First-principles data

Ga₂Al₂As₃Sb (#5) by r2SCAN+rVV10 → computed smallest direct gap 1.229 eV
PBiO5 (C2/c) by BLYP → mean electron effective mass 1.11 m_e
VFeIrPt (Pmmm) by vdW-DF2 (remark: doubtful) → net magnetic moment 0.4 μB/atom
Zr₃Sn (#63) by r2SCAN+SOC → volume 22 Å³/atom; vs lab value: Zr3Sn (Pm-3n): volume 22.31 Å³/atom (diffraction)
HfTiO₄ (#11), cell parameters taken from HfSnO₄ by HSE06 → computed band gap 4.5 eV; vs lab value: HfTiO4 (orthorhombic, Pbcn): optical gap 3.42 eV (film, annealed, indirect allowed transition, XPS Hf:Ti 0.38:0.62, optical absorption)
AlB₄N₅ (#119), -1.5% biaxial strain parallel to (001) by TPSS → volume 7 Å³/atom
Ba₃Sc₄O₉ (#148) by GW (G₀W₀@HSE06) → computed smallest direct gap 5.903 eV
SrYAg₂ (#123) by HSEsol → computed band gap 0.0 eV
ZnSiSe3 (R-3) by HSE06 → lowest optical phonon at the zone centre (negative if imaginary) 65.45 cm⁻¹
ZnGeP2 (P-4m2), +1% biaxial strain in the (001) plane by PBEsol → lowest optical phonon at the zone centre (negative if imaginary) 90.93 cm⁻¹
CaPdAl₆ (#123) by SG4 → bulk modulus 81 GPa
Nb₂WO₈ (#8) by PBEsol → mean electron effective mass 0.75 m_e